Computed values

We ran r2SCAN on ZrCo6Si4 (P-6m2) and found that its volume per atom is 11.7 Å³ per atom.
When CoPt14Zn (Amm2) is calculated with r2SCAN, the volume per atom is 15.0 Å³ per atom.
When Hf4AgAuN2 (Amm2) is calculated with r2SCAN, the volume per atom is 15.5 Å³ per atom.
When Na3V(AsO4)(CO3) (P21/m) is calculated with r²SCAN+U, the volume per atom is 12.4 Å³ per atom.
We ran r2SCAN on Ca5LaPt6 (Cmmm) and found that its volume per atom is 21.5 Å³ per atom.
We ran r2SCAN on CaPdTe (P63mc) and found that its volume per atom is 24.1 Å³ per atom.
We ran r2SCAN on Y5Al2As (I4/mcm) and found that its volume per atom is 25.6 Å³ per atom.
We ran r2SCAN on Sc2Mg3Ag3 (R3m) and found that its volume per atom is 19.6 Å³ per atom.
When Ba3Rh2Sn4 (C2/m) is calculated with r2SCAN, the volume per atom is 30.1 Å³ per atom.
When CsTlCo2Cl6 (C2/c) is calculated with r²SCAN+U+rVV10, the volume per atom is 29.0 Å³ per atom.
When AgSn2GeTe4 (P2/m) is calculated with r²SCAN+rVV10, the volume per atom is 27.9 Å³ per atom.
When AgGaGeO4 (I-4) is calculated with r2SCAN, the volume per atom is 14.7 Å³ per atom.
When CsGd(NH2)4 (Cc) is calculated with r2SCAN, the volume per atom is 12.7 Å³ per atom.
We ran r²SCAN+rVV10 on NbRuTe (R-3m) and found that its volume per atom is 22.9 Å³ per atom.
When MoNiPt2 (Pmmn) is calculated with r2SCAN, the volume per atom is 14.1 Å³ per atom.
We ran r2SCAN on Nb2MoB2 (P4/mbm) and found that its volume per atom is 12.2 Å³ per atom.
When YRh4ZnAl2 (P4/mmm) is calculated with r2SCAN, the volume per atom is 14.8 Å³ per atom.
We ran r2SCAN on Pt3AgB (Imm2) and found that its volume per atom is 14.3 Å³ per atom.
When Sc2TiZn3 (P4/mmm) is calculated with r2SCAN, the volume per atom is 17.4 Å³ per atom.
We ran r2SCAN on UAl (Pmma) and found that its volume per atom is 18.4 Å³ per atom.
As measured, Ta3P (P42/n) has a volume of 16.15 Å³/atom (diffraction). When Ta3P (P42/n) is calculated with r2SCAN, the volume per atom is 16.2 Å³ per atom.
We ran r2SCAN on Ca2Rh3In (R-3m) and found that its volume per atom is 19.1 Å³ per atom.
When Cs3LaNd2Se6 (C2/m) is calculated with r²SCAN+rVV10, the volume per atom is 34.7 Å³ per atom.
When Zr3Mo4 (I4/mmm) is calculated with r2SCAN, the volume per atom is 18.4 Å³ per atom.
When Gd3BiO4I4 (Amm2) is calculated with r²SCAN+rVV10, the volume per atom is 24.2 Å³ per atom.
We ran r²SCAN+rVV10 on LaPdSb (P63mc) and found that its volume per atom is 25.1 Å³ per atom.
In the lab, TaNi3 (Pmmn) shows a volume of 12.22 Å³/atom (diffraction). We ran r2SCAN on D0a TaNi3 and found that its volume per atom is 12.0 Å³ per atom.
We ran r2SCAN on MnPuO4(OH)2 (Cm) and found that its volume per atom is 10.8 Å³ per atom.
When ZrNb4Ir5 (P4/mmm) is calculated with r2SCAN, the volume per atom is 16.2 Å³ per atom.
When Ba3SrCa (Cmcm) is calculated with r2SCAN, the volume per atom is 58.8 Å³ per atom.
When TlSrCeCl6 (P-31c) is calculated with r²SCAN+U, the volume per atom is 35.2 Å³ per atom.
When Tl2AgYBr6 (P21/c) is calculated with r²SCAN+rVV10, the volume per atom is 31.4 Å³ per atom.